NaCl-type CdSe, biaxial ε∥ = -2%, (001) plane by r2SCAN -> V/N 22 Å³ per atom; vs measured: unstrained CdSe (P63mc): volume = 28.05 Å³/atom (diffraction)
NaLiIn₂O₄ (sodium lithium indium oxide) in I4̄ by SCAN+rVV10 -> V/N 14 Å³ per atom
GaSb (gallium antimonide) in Fm3̄m by PET-OMAD-S (machine-learned potential) -> V/N 23 Å³ per atom
CaMo₂O₅ (calcium molybdenum oxide) in P2₁/m, biaxial ε∥ = +1.5%, (100) plane by HSE03 -> V/N 13 Å³ per atom
LaAlSe₂ (lanthanum aluminum selenide) in Pmn2₁ by r2SCAN -> V/N 25 Å³ per atom
In₂SeBr₂Cl₂ in Fmmm by SCAN+rVV10 -> V/N 31 Å³ per atom
Cd₄Hg₂S₄TeSe in P1, biaxial ε∥ = +4.5%, (001) plane by MACE-MPA-0 (machine-learned potential) -> V/N 30 Å³ per atom
Sr₂TlTaO₆ (strontium thallium tantalum oxide) in Fm3̄m by HSE06 -> V/N 14 Å³ per atom
MoAs₂ (molybdenum arsenide) in C2/m, biaxial ε∥ = +0.8%, (001) plane by HISS -> V/N 17 Å³ per atom; vs measured: unstrained MoAs2 (C2): volume = 16.77 Å³/atom (diffraction)
Ta₂Si₃Ge₅ in R3m by PBEsol -> V/N 22 Å³ per atom
AuPbSb (gold lead antimonide) in F4̄3m by LDA -> V/N 26 Å³ per atom
Si2Ge3C in Imm2, at 20 GPa by PBEsol -> V/N 15 Å³ per atom
Cs₄Pt₂S₂TeSe in Cm, pressure: 8 GPa by r2SCAN -> V/N 27 Å³ per atom
RhZn2Al6 in P-62m by PBEsol -> V/N 15 Å³ per atom
intermetallic AgCu₇ in P4/mmm by EAM (force field) -> V/N 13 Å³ per atom
CsZnAs (cesium zinc arsenide) in P6₃/mmc by PBEsol -> V/N 30 Å³ per atom
CrZrWN₃ (chromium zirconium tungsten nitride) in P3m1 by PET-OMat-S (machine-learned potential) -> V/N 10 Å³ per atom
Ti₂GaN (titanium gallium nitride) in R3̄m by optB86b-vdW -> V/N 13 Å³ per atom
K2NaLiZn2Te4 in C222 by WC -> V/N 29 Å³ per atom
Ti6NbAlC4 in P-6m2 by HSE06 -> V/N 13 Å³ per atom
Ga3AlPAs3 in Pmm2, +1.5% biaxial strain in the (001) plane by mBEEF (remark: doubtful: the cell may not be fully relaxed) -> V/N 23 Å³ per atom
intermetallic NbMo in Fd3̄m by LAK -> V/N 17 Å³ per atom
V5Pt in Cmmm by PET-MAD-S 1.6 (machine-learned potential) -> V/N 14 Å³ per atom
intermetallic IrAg₇ in Fm3̄m, biaxial ε∥ = +3%, (001) plane by r2SCAN+SOC -> V/N 17 Å³ per atom